{"formula": "Ag₄AuRu₃(SO₄)₈", "sg": "P-1, no. 2", "xc": "DFT-r2SCAN", "cell volume per atom [Å^3/atom]": 13.0}
{"formula": "V₅S₉", "sg": "Pnma, no. 62", "xc": "DFT-r2SCAN", "cell volume per atom [Å^3/atom]": 18.5}
{"formula": "CaCu5-type LaNi5", "sg": "P6/mmm", "xc": "DFT-r2SCAN", "cell volume per atom [Å^3/atom]": 14.0, "measured": "volume = 14.42 Å³/atom (diffraction)"}
{"formula": "MnTi₂O₅", "sg": "C2/c, no. 15", "xc": "DFT-r2SCAN", "cell volume per atom [Å^3/atom]": 10.9}
{"formula": "Sc₁₃Zr₂N₁₆", "sg": "I4/mmm, no. 139", "xc": "DFT-r2SCAN", "cell volume per atom [Å^3/atom]": 11.8}
{"formula": "Chevrel-phase PuMo₆Se₈", "xc": "DFT-r2SCAN", "cell volume per atom [Å^3/atom]": 20.8}
{"formula": "GaSi₁₈As₆", "sg": "P-31m, no. 162", "xc": "DFT-r2SCAN", "cell volume per atom [Å^3/atom]": 21.9}
{"formula": "MgPt₅Ag₂", "sg": "P4/mmm, no. 123", "xc": "DFT-r2SCAN", "cell volume per atom [Å^3/atom]": 15.7}
{"formula": "TiPt6Sn", "sg": "R-3m", "xc": "DFT-r2SCAN", "cell volume per atom [Å^3/atom]": 15.7}
{"formula": "Mg₂Mn₃O₈", "sg": "R-3m, no. 166", "xc": "r2SCAN+U", "cell volume per atom [Å^3/atom]": 10.6}
{"formula": "NaTeO₃", "sg": "P2₁/c, no. 14", "xc": "r2SCAN+rVV10", "cell volume per atom [Å^3/atom]": 12.1}
{"formula": "Mg₅Tc₂N₈", "sg": "Pm, no. 6", "xc": "DFT-r2SCAN", "cell volume per atom [Å^3/atom]": 13.6}
{"formula": "InGa₅S₆", "sg": "Cm, no. 8", "xc": "DFT-r2SCAN", "cell volume per atom [Å^3/atom]": 23.4}
{"formula": "RaCu₂ThS₄", "sg": "Cm, no. 8", "xc": "DFT-r2SCAN", "cell volume per atom [Å^3/atom]": 25.6}
{"formula": "Cs₄LaH₂S₂", "sg": "P-3m1, no. 164", "xc": "DFT-r2SCAN", "cell volume per atom [Å^3/atom]": 38.2}
{"formula": "Pt₃Tl₂", "sg": "P6₃/mmc, no. 194", "xc": "DFT-r2SCAN", "cell volume per atom [Å^3/atom]": 24.0}
{"formula": "Fe₃Al₂O₂N", "sg": "I-4m2, no. 119", "xc": "DFT-r2SCAN", "cell volume per atom [Å^3/atom]": 11.3}
{"formula": "C15 NbCr₂", "xc": "DFT-r2SCAN", "cell volume per atom [Å^3/atom]": 13.8, "measured": "volume = 14.13 Å³/atom (diffraction)"}
{"formula": "LaRh", "sg": "Cmcm, no. 63", "xc": "DFT-r2SCAN", "cell volume per atom [Å^3/atom]": 23.6}
{"formula": "Ca₇Mn₈BTe₈O₄₈", "sg": "P1, no. 1", "xc": "r2SCAN+U", "cell volume per atom [Å^3/atom]": 12.4}
{"formula": "Ca₄Ir₂HgGe", "sg": "I4/mcm, no. 140", "xc": "DFT-r2SCAN", "cell volume per atom [Å^3/atom]": 24.0}
{"formula": "Pd₃B", "sg": "C2/m, no. 12", "xc": "DFT-r2SCAN", "cell volume per atom [Å^3/atom]": 13.3, "measured": "Pd3B (Pnma): volume = 12.49 Å³/atom (diffraction)"}
{"formula": "NaInS2", "sg": "R-3m", "xc": "DFT-r2SCAN", "cell volume per atom [Å^3/atom]": 21.0, "measured": "volume = 20.76 Å³/atom (diffraction)"}
{"formula": "Th2HfC2Se2", "sg": "I41/acd", "xc": "DFT-r2SCAN", "cell volume per atom [Å^3/atom]": 20.9}
{"formula": "Mn4GaSe8", "sg": "F-43m", "xc": "DFT-r2SCAN", "cell volume per atom [Å^3/atom]": 22.1}
{"formula": "Ru₄Ta₃O₁₄", "sg": "P4₂/mnm, no. 136", "xc": "DFT-r2SCAN", "cell volume per atom [Å^3/atom]": 11.1}
{"formula": "Sn₂AsTe", "sg": "R-3m, no. 166", "xc": "r2SCAN+rVV10", "cell volume per atom [Å^3/atom]": 28.3}
{"formula": "Zr₁₁C₁₀O₂", "sg": "P-3m1, no. 164", "xc": "DFT-PBEsol", "cell volume per atom [Å^3/atom]": 12.6}
{"formula": "Be₄BPS₄", "sg": "R3m, no. 160", "xc": "DFT-r2SCAN", "cell volume per atom [Å^3/atom]": 13.8}
{"formula": "Hf3TaSi4As4", "sg": "P4mm", "xc": "DFT-r2SCAN", "cell volume per atom [Å^3/atom]": 17.2}
{"formula": "VRu₃Ir₃", "sg": "P6₃/m, no. 176", "xc": "DFT-r2SCAN", "cell volume per atom [Å^3/atom]": 13.7}
{"formula": "BiZr₈Te₁₅", "sg": "Pm, no. 6", "xc": "DFT-r2SCAN", "cell volume per atom [Å^3/atom]": 32.2}